When cubic germanium monosulfide (F-43m) (at 2 GPa) is calculated with DFT-PBE, the density of states within about 0.2 eV of the Fermi level is 0.224 states/eV per atom and the mean Fermi velocity is 3.955 10⁵ m/s.
We ran PET-OMat-S (machine-learned potential) on BaTeF6 (Fdd2) (+1% uniaxial strain along [010]) and found that its energy relative to the unstrained cell is 0.222 meV/atom and its uniaxial stress, positive in tension is 0.423 GPa.
We ran GFN1-xTB (tight binding) on rhombohedral Ga₅P₂As₃ (R3m) (+0.75% uniaxial strain parallel to [11-20]) and found that its volume is 23 Å³ per atom.
We ran DFT-PBE on monoclinic HfTiGe₂Si₂ (C2) (in the TiTaGe₂Si₂ lattice) and found that its mean distance to the nearest neighbour is 2.599 Å and its mean distance from the Hf site to its 10 nearest neighbours is 2.757 Å.
We ran PBE+U on monoclinic FeCoBaF₇ (C2) and found that its net magnetic moment is 0.0 μB per atom.
When orthorhombic LiH₂N (Pccn) is calculated with PBE+D3 (remark: doubtful: it includes the strain energy of another functional's geometry), the formation energy is -0.6 eV per atom. In the lab, LiH2N (I-4) shows a formation enthalpy of -179.5 kJ/mol (powder, 298.15 K, National Bureau of Standards selected thermochemical value).
We ran rev-vdW-DF2 on BN (P-6m2) (-0.5% uniaxial strain along [11-20]) and found that its lowest optical phonon at the zone centre (negative if imaginary) is 47.03 cm⁻¹.
We ran r2SCAN+rVV10 on trigonal Pt₂SnS₆ (P-3m1) and found that its mean electron effective mass is 0.57 electron masses.
We ran PET-MAD-S 1.6 (machine-learned potential) on Ti3PtSi4 (P21/m) (remark: without LO-TO splitting) and found that its highest zone-center phonon frequency is 433 cm⁻¹.
When Zr3Pb3C4Ge2 (P3m1) is calculated with r2SCAN+rVV10, the density of states within about 0.4 eV of the Fermi level is 0.358 states/eV per atom.
We ran DFT-PBE on tetragonal Ca₅Ge₃H (I4/mcm) ([100]–[001] shear strain: +6.75%) and found that its theoretical band gap is 0.0 eV.
We ran HSE06@PBE on orthorhombic GeSi₂O₆ (C222) (-1.5% equibiaxial strain in (001), other strain components zero) and found that its theoretical band gap is 6.7 eV.
When trigonal Si₂GeSn (P3m1) (+1% uniaxial strain parallel to [0001]) is calculated with DFT-r2SCAN, the mean transverse strain is -0.171 %.
When cubic indium(III) phosphide (Pa-3) is calculated with DFT-r2SCAN (remark: without LO-TO splitting), the highest zone-center phonon frequency is 329 cm⁻¹. Experiment gives InP (F-43m) a highest zone-centre phonon of 304 cm⁻¹ (at room temperature, by Raman scattering, on a single crystal).
When tetragonal Al₃Co₃NbTi (P-4m2) is calculated with PET-OMat-S (machine-learned potential), the formation energy is -0.3 eV per atom.
We ran DFT-PBE on orthorhombic AlInAsSb (Pmm2) (in the InGaAsSb lattice) and found that its shear modulus (Hill average) is 26.90 GPa and its Young's modulus (Hill average) is 67.70 GPa.